Task: estimate the LDA result for ScGaAl2N4 (Pm) (under biaxial strain of -0.8% in the (001) plane).
Answer: hole mass (harmonic mean over directions) 1.432 m_e

Task: estimate the r2SCAN result for Hf3Si3N8 (Pm) (remark: doubtful).
Answer: hole mass (harmonic mean over directions) 1.598 m_e

Q: What does r2SCAN+D3(BJ) give for Hf3ZrS5Se3 (Cm) (under biaxial strain of -0.5% in the (100) plane)?
A: The hole mass (harmonic mean over directions) is 0.298 m_e, the energy relative to the unstrained cell is 0.624 meV/atom and the mean in-plane stress, positive in tension is -0.839 GPa.

Q: What does optB88-vdW give for Zn3S2Se (P3m1) (under biaxial strain of +4.5% in the (0001) plane)?
A: The hole mass (harmonic mean over directions) is 0.359 m_e, the energy relative to the unstrained cell is 32.27 meV/atom and the mean in-plane stress, positive in tension is 5.094 GPa.

Task: estimate the PBE result for CdPbTe2 (R3m).
Answer: hole mass (harmonic mean over directions) 0.460 m_e

Q: What does optB88-vdW give for AlPO4 (I-4) (-2.25% biaxial strain in the (001) plane, other dimensions held) (remark: doubtful)?
A: The hole mass (harmonic mean over directions) is 6.617 m_e.

Q: What does PBE give for GeSn5O6 (Cm)?
A: The hole mass (harmonic mean over directions) is 1.522 m_e.

Q: What does PBE give for ordered GaP0.125As0.875 (Pm)?
A: The hole mass (harmonic mean over directions) is 0.054 m_e.

Task: estimate the PBE+D3(BJ) result for rhombohedral MoS2 (under biaxial strain of +0.5% in the (0001) plane).
Answer: hole mass (harmonic mean over directions) 0.658 m_e, energy relative to the unstrained cell 0.640 meV/atom and mean in-plane stress, positive in tension 1.391 GPa
When unstrained MoS2 (2H, P63/mmc) is measured, the hole mass is 0.8 m_e (in the basal plane, 20 K, ARPES).

Task: estimate the PBE result for monoclinic HfO2 (P21/c) (under biaxial strain of -2% in the (001) plane) (remark: doubtful).
Answer: hole mass (harmonic mean over directions) 3.008 m_e and energy relative to the unstrained cell 12.41 meV/atom

Task: estimate the r2SCAN result for inverse spinel MgGa2O4 (Imma).
Answer: hole mass (harmonic mean over directions) 0.952 m_e

Q: What does r2SCAN give for Cu2HgBr4 (I-42m)?
A: The hole mass (harmonic mean over directions) is 0.545 m_e, the shear modulus (Hill average) is 6.46 GPa, the Young's modulus (Hill average) is 17.48 GPa, the elastic constant C11 is 27.81 GPa and the elastic constant C12 is 21.11 GPa.